Computed values

Calculations on MgZn5Sb4 (space group P-42m) (at 1.5 GPa) with DFT (PBE) yield a mean atomic volume of 25.6 A^3/atom. Calculations on ZrN (space group P6₃/mmc, hexagonal) with DFT (r2SCAN) yield an elastic modulus C33 of 547.1 GPa, an elastic modulus C44 of 112.9 GPa, a Poisson's ratio from the Hill-averaged bulk and shear moduli of 0.253, a speed of sound (longitudinal, polycrystalline) of 7.991 km/s, a transverse sound velocity v_t of the polycrystalline aggregate of 4.593 km/s and a Debye temperature from elastic constants of 662.4 K. As measured, ZrN (Fm-3m) has a Poisson's ratio of 0.22 (sound velocity) and a Debye temperature of 515 K (calorimetric). Calculations on LiAg₇ (space group Fm-3m, cubic) with PBE+rVV10L yield a formation energy per atom of -0.06 eV atom⁻¹. Calculations on CuAlBr₄ (space group Cmmm, orthorhombic) with PBE+D3(BJ) yield a formation energy per atom of -0.90 eV atom⁻¹. Calculations on KZnCO3F (space group P-6m2) with DFT (r2SCAN) yield a unit cell dimension a of 4.976 Å, a c of 4.066 Å, a calculated density of 3.495 g/cm³ and an average nearest-neighbor distance ⟨d_NN⟩ of 1.682 Å. With MACE-MPA-0+D3(BJ) (machine-learned potential), we obtain for ZrPtS4 (space group P2/m) a mean atomic volume of 20.3 A^3/atom. With SevenNet-l3i5 (machine-learned potential), we obtain for PbSi3C3Sn (space group P3m1) (remark: doubtful: it includes the strain energy of another functional's geometry) a formation energy per atom of 0.02 eV atom⁻¹. Calculations on monoclinic ZrO₂ (space group P2₁/c, monoclinic) with MACE-MPA-0 (machine-learned potential) yield a formation energy per atom of -3.53 eV atom⁻¹. Experiment gives it a formation enthalpy of -258.1 kcal/mol (monoclinic). With DFT (PBEsol), we obtain for Ga₂LuAlO₆ (space group R3, rhombohedral) a hole effective mass m_h* harmonically averaged over directions of 2.342 m_e. Calculations on In₂NAs (space group R3m, rhombohedral) (-1% equibiaxial strain in (0001)) with DFT (PBEsol) yield a N(E) within ~0.2 eV of E_F of 0.203 states/eV per atom and an average Fermi velocity of 3.682 10⁵ m/s. Calculations on NbMo₂ReS₈ (space group P-6m2, hexagonal) with rVV10 (remark: doubtful: it includes the strain energy of another functional's geometry) yield a formation energy per atom of -0.83 eV atom⁻¹. Calculations on PbZrO₂Se (space group P4/mmm, tetragonal) with B3LYP yield a calculated band gap E_g of 2.08 eV.